Computed values

Formula	Symmetry	System	Method	Remark	Result	lab value
Pb2Si2CGe3	Cmm2	-	DFT-LDA	-	density of states within about 0.4 eV of the Fermi level 0.100 states/eV per atom	-
RuCoAl2	P4/mmm	+2% uniaxial strain along [110], other dimensions held	DFT-LDA	-	density of states within about 0.2 eV of the Fermi level 0.593 states/eV per atom; mean Fermi velocity 4.060 10⁵ m/s	-
P4As	I4/mmm, No. 139	-	LAK	doubtful: it includes the strain energy of another functional's geometry	formation energy 0.7 eV per atom	-
EuCuP	P6_3/mmc, No. 194	-	DFT-LDA	-	density 7.622 g/cm³; mean distance to the nearest neighbour 2.529 Å; lattice constant a 3.952 Å; lattice constant c 7.941 Å; mean distance from the Eu site to its 12 nearest neighbours 3.024 Å	a = 4.123, c = 8.2 Å
MnAu	C2/m	-	DFT (PBEsol)	-	lattice constant a 4.837 Å; lattice constant b 2.933 Å; lattice constant c 4.687 Å; density 13.40 g/cm³; mean distance to the nearest neighbour 2.728 Å; β of the conventional cell 110.1 °	-
KTaO3	Pm-3m	-3.6% biaxial strain in the (001) plane	GW (G0W0@LDA)	-	calculated smallest direct gap 4.382 eV	unstrained KTaO3 (Pm-3m): smallest direct gap = 4.35 eV (single crystal, spectroscopic ellipsometry)
strontium titanate (SrTiO3)	P6_3/mmc, No. 194	+2.4% equibiaxial strain in (0001)	PET-OMAD-S (machine-learned potential)	-	energy relative to the unstrained cell 12.62 meV/atom; mean in-plane stress, positive in tension 6.717 GPa	-
ordered CuAl0.5Ga0.5O2	Imm2, No. 44	-0.5% equibiaxial strain in (001)	r2SCAN meta-GGA	-	volume 10 Å³ per atom	-
ordered Sc0.5Ga0.5N	R-3m, No. 166	+0.5% equibiaxial strain in (10-10)	DFT (PBE)	-	strain normal to the (10-10) plane -0.395 %	-
PbCuO2	P4/nmm, No. 129	+1.6% equibiaxial strain in (001)	SCAN	-	density of states within about 0.2 eV of the Fermi level 0.250 states/eV per atom	-
ordered Ga0.5Al0.5N	Pmc2_1, No. 26	-1% [010] uniaxial strain	DFT (PBEsol)	without LO-TO splitting	highest zone-center phonon frequency 717 cm⁻¹	-
Sn2Pb3CGe4	Imm2, No. 44	-	r2SCAN meta-GGA	-	density of states within about 0.2 eV of the Fermi level 0.153 states/eV per atom	-